PET-OMAD-S (machine-learned potential) gives hexagonal intermetallic Hf<sub>5</sub>Ga<sub>3</sub> (P6<sub>3</sub>/mcm) a formation energy of -0.47 eV per atom. Measurements on it find a formation enthalpy of -360 kJ/mol, or -0.47 eV per atom (give or take 0.022, by direct synthesis calorimetry).
M06-2X gives orthorhombic ZnGeN<sub>2</sub> (+2.25% uniaxial deformation along [100]) a calculated band gap of 6.63 eV. In experiments on unstrained ZnGeN2 (Pna21), the band gap is 3.3 eV (approximate value).